First-principles data

When undoped Sr2SnO4 (Cmce) is measured, the optical gap is 4.6 eV (roughly, at an unstated temperature, by optical absorption). Within HSE06, Pd substituting for Sn in Sr2SnO4 [P42/ncm] (1 in 4) is found to have a theoretical largest Eg near the Fermi energy of 2.561 eV and a theoretical occupied-unoccupied gap of 2.561 eV.
the tetragonal Fe4IrAl5 (110) surface [P4/mmm] (8.2 Å film) was studied in PBEsol, where its theoretical energy band gap equals 0.00 eV.
the tetragonal Rh4Pt5Zn (110) surface [P4/mmm] (5.8 Å film) was studied in r2SCAN+SOC, where its E_vac − EF equals 5.26 eV.
Within PBEsol, Fe substituting for Ru (site 1 of 2) in Ba4LaRu3O12 [R-3m] (1 in 6) (remark: not the ground state; doubtful) is found to have a density of states within about 0.4 eV of the Fermi energy of 0.445 states/eV per atom, a spin polarization near EF of -17.47 %, a net spin magnetization integrated over the cell of 7.797 μB and a largest atomic spin magnetic moment of 1.100 μB.